DFT results

## Br$_8$CoK$_3$Na$_3$ (space group R$\bar{3}$m, rhombohedral)
r²SCAN+U+rVV10 results
largest spin moment within a sphere: 2.71 μB

## VPO4 (space group Pnma)
r²SCAN+U results
largest spin moment within a sphere: 1.51 μB
mean spin splitting in the top 1 eV of filled states: 0.004 eV
mean spin splitting in the bottom 1 eV of empty states: 0.005 eV
best other order less best altermagnet: -0.8 meV per magnetic atom
measured: VPO4 (Cmcm): ordered moment = 0.8 μB (for V, 2 K, neutron powder diffraction)

## Na2Ni2B12O21 (space group C2/c)
r²SCAN+U results
largest spin moment within a sphere: 1.71 μB
best other order less best altermagnet: -1.7 meV per magnetic atom

## AuGdOS (space group P222$_1$, orthorhombic)
r2SCAN meta-GGA results
largest spin moment within a sphere: 6.85 μB
mean spin splitting in the top 1 eV of filled states: 0.012 eV
mean spin splitting in the bottom 1 eV of empty states: 0.018 eV
best other order less best altermagnet: 0.0 meV per magnetic atom

## CoFLi$_2$O$_4$P (space group Pnma, orthorhombic)
r²SCAN+U results
largest spin moment within a sphere: 2.61 μB
mean spin splitting in the top 1 eV of filled states: 0.007 eV
mean spin splitting in the bottom 1 eV of empty states: 0.002 eV
best other order less best altermagnet: 0.6 meV per magnetic atom

## YMnIn5 (space group P4/mmm)
r2SCAN meta-GGA results
largest spin moment within a sphere: 3.65 μB

## MnO$_4$P (space group Pnma, orthorhombic)
r²SCAN+U results
largest spin moment within a sphere: 3.30 μB
best other order less best altermagnet: -2.2 meV per magnetic atom

## Co$_3$Mn$_3$O$_{16}$Sb$_2$ (space group P1, triclinic)
r²SCAN+U results
largest spin moment within a sphere: 2.63 μB

## Nb$_2$Ti$_3$Zn$_3$ (space group Immm, orthorhombic)
r2SCAN meta-GGA results
largest spin moment within a sphere: 0.84 μB

## Cs$_3$I$_9$Mo$_2$ (space group P6$_3$/mmc, hexagonal)
r²SCAN+U+rVV10 results
largest spin moment within a sphere: 2.48 μB
best other order less best altermagnet: -4.5 meV per magnetic atom

## Co$_3$Ga$_3$V$_2$ (space group Immm, orthorhombic)
r2SCAN meta-GGA results
largest spin moment within a sphere: 0.89 μB

## NpTe$_6$Tl$_3$U$_2$ (space group C2/m, monoclinic)
r²SCAN+rVV10 results
largest spin moment within a sphere: 3.88 μB

## Hf3VRh2 (space group P4/mmm)
r2SCAN meta-GGA results
largest spin moment within a sphere: 1.92 μB

## FeMnPd$_3$ (space group C2/m, monoclinic)
r2SCAN meta-GGA results
largest spin moment within a sphere: 4.07 μB

## MnPtGe (space group Pnma)
r2SCAN meta-GGA results
largest spin moment within a sphere: 4.15 μB
best other order less best altermagnet: -75 meV per magnetic atom

## MnAu8Ga2 (space group C2/m)
r2SCAN meta-GGA results
largest spin moment within a sphere: 4.32 μB

## NiS$_6$Zr$_3$ (space group R$\bar{3}$, rhombohedral)
r2SCAN meta-GGA results
largest spin moment within a sphere: 0.85 μB

## Se$_2$Ta$_3$Te$_4$ (space group P3m1, trigonal)
r²SCAN+rVV10 results
largest spin moment within a sphere: 0.44 μB

## CoFe$_3$V$_{12}$ (space group Pmmm, orthorhombic)
r2SCAN meta-GGA results
largest spin moment within a sphere: 1.59 μB

## CaMn$_4$Si$_4$Zr (space group P4/mmm, tetragonal)
r2SCAN meta-GGA results
largest spin moment within a sphere: 2.38 μB
best other order less best altermagnet: -125 meV per magnetic atom

## FeGa$_2$O$_6$V (space group C2/c, monoclinic)
r²SCAN+U results
largest spin moment within a sphere: 3.48 μB

## CoS$_5$Ta$_2$ (space group Cmcm, orthorhombic)
r²SCAN+rVV10 results
largest spin moment within a sphere: 1.39 μB

## BrCl$_3$H$_2$U$_2$ (space group P3m1, trigonal)
r²SCAN+rVV10 results
largest spin moment within a sphere: 2.30 μB

## B19 PtTi (space group Pmma, orthorhombic)
r2SCAN meta-GGA results
largest spin moment within a sphere: 0.33 μB